Sr3AsP [P2_1/c, #14] by r²SCAN+rVV10 -> compression modulus 38 GPa
CoAl3 [Pnma, #62] by r²SCAN -> compression modulus 128 GPa
Sc5Ru [C2/m, #12] by r²SCAN -> compression modulus 67 GPa
antiperovskite Ti3InC [Pm-3m, #221] by r²SCAN -> compression modulus 157 GPa
LaTiSiO5 [C2/c, #15] by r²SCAN+U -> compression modulus 142 GPa
ZnSe3O9 [Cc, #9] by r²SCAN -> compression modulus 25 GPa
Ta3Nb3Sn2 [R32] by r²SCAN -> compression modulus 181 GPa
KMgCoH6 [P312, #149] by r²SCAN -> compression modulus 34 GPa
Sr3Au8Sn3 [Pnnm, #58] by r²SCAN -> compression modulus 73 GPa
CsGd2Ag3Te5 [Cmcm, #63] by r²SCAN+rVV10 -> compression modulus 38 GPa
BaSr2In3 [P4/mmm, #123] by r²SCAN -> compression modulus 29 GPa
Ti3FeRu4 [P4/mmm, #123] by r²SCAN -> compression modulus 229 GPa
Nd2Co2Al [Immm, #71] by r²SCAN -> compression modulus 72 GPa
C22H24CoN4O8 [P-1, #2] by r²SCAN+rVV10 -> compression modulus 21 GPa
LaZnAl2Si [I4mm, #107] by r²SCAN -> compression modulus 85 GPa
iridium diselenide [Pnma, #62] by r²SCAN -> compression modulus 99 GPa
Li2CoSiO4 [Pna21] by r²SCAN+U -> compression modulus 97 GPa
C15 ZrFe2 [Fd-3m, #227] by r²SCAN -> compression modulus 134 GPa; vs measured: bulk modulus = 148.2 GPa (longitudinal and transverse sound velocities)
Sc4CoCu2Al [R-3m, #166] by r²SCAN -> compression modulus 89 GPa
YFe2GaC [Cmcm, #63] by r²SCAN -> compression modulus 126 GPa
Hf3TiAs2P2 [P3m1, #156] by r²SCAN -> compression modulus 141 GPa
PdSiSe3 [C2/m, #12] by r²SCAN+rVV10 -> compression modulus 26 GPa
SrCaAu2P2 [P-3m1, #164] by r²SCAN -> compression modulus 74 GPa
TiPdPtCu [I-4m2, #119] by r²SCAN -> compression modulus 206 GPa
InSb2Se [R3m, #160] by r²SCAN+rVV10 -> compression modulus 36 GPa
ScZrCu2 [P4/mmm, #123] by r²SCAN -> compression modulus 108 GPa
LaYCo [Cm, #8] by r²SCAN -> compression modulus 38 GPa
KC3O4N3 [C2/m] by r²SCAN -> compression modulus 22 GPa
Heusler Co2MnGa [Fm-3m] by r²SCAN -> compression modulus 194 GPa
La4RhPt3 [Pmm2] by r²SCAN -> compression modulus 88 GPa
YSc3Rh4 [R-3m, #166] by r²SCAN -> compression modulus 139 GPa
Na2BeGeO4 [P2_1/c, #14] by r²SCAN -> compression modulus 84 GPa